revPBE+D3 gives rock-salt cerium monosulfide a spin moment of Ce of 0.00 μB. When it is measured, the ordered moment is 0.57 μB (cubic, for Ce, 4.2 K).
HSEsol gives CePt (Cmcm) a spin moment of Ce of 1.00 μB.
vdW-DF3-opt2 predicts that cerium tritelluride (Cmcm) has a spin moment of Ce of 0.76 μB.
PBEsol with its own U and V predicts that CeRu4P12 (Im-3) (on the r2SCAN structure) has a spin moment of Ce of 0.00 μB.
optB86b-vdW gives CeN (Fm-3m) a spin moment of Ce of 0.28 μB.
BLYP predicts that cerium hexaboride (Pm-3m) has a spin moment of Ce of 0.86 μB. As measured, it has an ordered moment of 0.7 μB (CaB6 type, for Ce, 1.3 K).
r2SCAN+D4 gives tetragonal cerium dicarbide a spin moment of Ce of 0.71 μB. In the lab, it shows an ordered moment of 1.74 μB (for Ce, 5 K, neutron powder diffraction).
r2SCAN gives Ce7Ni3 (P63mc) a spin moment of Ce of 0.90 μB.
PBE0 gives CeMoO4Cl (Pc) a spin moment of Ce of 0.95 μB and a spin moment of Mo of 0.00 μB.
LAK predicts that CeNi2Al3 (P6/mmm) has a spin moment of Ce of 0.82 μB.
PBEsol gives cerium tetraboride (P4/mbm) a spin moment of Ce of 0.00 μB.
PBE0 gives cerium dialuminide (Fd-3m) a spin moment of Ce of 1.13 μB. In experiments on it, the ordered moment is 0.63 μB (for Ce, site-averaged ordered moment).
r2SCANh predicts that CeRhAs (Pnma) has a spin moment of Ce of 0.95 μB.
HSE06 gives CeSn3 (Pm-3m) a spin moment of Ce of 1.00 μB.
LDA gives CeRhIn5 (P4/mmm) a spin moment of Ce of 0.52 μB. Experiment gives it an ordered moment of 0.8 μB (for Ce, incommensurate helix, moments in a-b plane).
AM05 predicts that filled skutterudite CeFe4P12 has a spin moment of Ce of 0.00 μB.
r2SCAN+rVV10 gives Ce3Ga3Ge2O10S3 (P-62c) a spin moment of Ce of 0.93 μB.
revTPSS predicts that NaCeP2Se6 (P21/c) has a spin moment of Ce of 0.98 μB.
revPBE gives cerium monosilicide (Pnma) a spin moment of Ce of 0.73 μB.
PBE0 predicts that CeNiC2 (Amm2) has a spin moment of Ce of 0.97 μB. Measurements on CeNiC2 (Amm2) find an ordered moment of 0.25 μB (orthorhombic CeNiC2 type, for Ce, neutron diffraction).
vdW-DF2 predicts that CeOs4P12 (Im-3) has a spin moment of Ce of 0.10 μB.
r2SCAN gives Ce15B8N25 (R-3c) a spin moment of Ce of 0.61 μB.
rev-vdW-DF2 gives CeCu2Si2 (I4/mmm) a spin moment of Ce of 0.46 μB. In experiments on it, the ordered moment is 0.1 μB (for Ce, spin-density wave, stoichiometric, approximate, neutron scattering).
BEEF-vdW gives CeCo3B2 (P6/mmm) a spin moment of Ce of 0.00 μB and a spin moment of Co of 0.00 μB.